Ga3AlP4 (Cm), +2% biaxial strain in the (010) plane, other dimensions held
functional: HSE06@PBE
calculated band gap: 2.21 eV

trigonal In₅AlP₄As₂ (#156), -1% equibiaxial strain in (0001)
functional: DFT-PBEsol
energy relative to the unstrained cell: 2.317 meV/atom
mean in-plane stress, positive in tension: -1.418 GPa

orthorhombic Mn₃CoNi₂P₃ (#38)
functional: DFT-r2SCAN
remark: doubtful: it includes the strain energy of another functional's geometry
energy of formation: -0.63 eV per atom

orthorhombic ordered ZnSe₀.₈Te₀.₂ (#44)
functional: r²SCAN+D3(BJ)
remark: doubtful: it includes the strain energy of another functional's geometry
energy of formation: -0.76 eV per atom

monoclinic gallia, -0.75% equibiaxial strain in (010)
functional: DFT-PBEsol
longest distance from Ga to its first shell of neighbours: 2.078 Å
strain normal to the (010) plane: 0.460 %

hexagonal EuAgBi (#194)
functional: DFT (LDA)
largest spin moment on one atom: 6.732 μB

cubic Cd₂C (#225)
functional: PET-MAD-S 1.6 (machine-learned potential)
volume: 16.5 Å³ per atom

SiC (P-6m2)
functional: SevenNet-l3i5 (machine-learned potential)
energy of formation: 0.96 eV per atom
lab value: SiC (cubic, beta, F-43m): formation enthalpy = -65.3 kJ/mol (298.15 K)

hexagonal VNbC₂ (#187), at a pressure of 10 GPa
functional: DFT-PBE
calculated band gap: 0.00 eV

cubic aluminium phosphide (#216), in the unit cell of AlAs
functional: DFT-PBE
mean electronic relative permittivity: 8.558
long-wavelength refractive index (mean over directions): 2.925
birefringence (extraordinary less ordinary index): 0.000
lab value: unstrained AlP (F-43m): electronic permittivity = 7.54, refractive index = 3.027 (at 506 nm, at the band gap energy)

Li2TiTa (Pmm2), on the lattice of Li2ScTa
functional: DFT-PBEsol
density of states within about 0.2 eV of the Fermi level: 0.734 states/eV per atom
mean Fermi velocity: 3.444 10⁵ m/s

W3MoTe8 (Imm2)
functional: DFT-PBE
remark: doubtful
hole mass (harmonic mean over directions): 0.519 m_e

BaPbZr2O6 (P4/mmm)
functional: WC
volume: 14.5 Å³ per atom

Sc4Ir7Co (C2/m), +2.4% uniaxial strain along [001]
functional: DFT-PBEsol
longest distance from Sc to its first shell of neighbours: 3.206 Å
mean transverse strain: -0.647 %

AgCuSn (I4/mmm), +2% uniaxial strain along [110]
functional: BLYP
density of states within about 0.2 eV of the Fermi level: 0.327 states/eV per atom

rhombohedral tungsten disulphide
functional: DFT (LDA)
calculated band gap: 0.83 eV
lab value: optical gap = 2.07 eV (3R)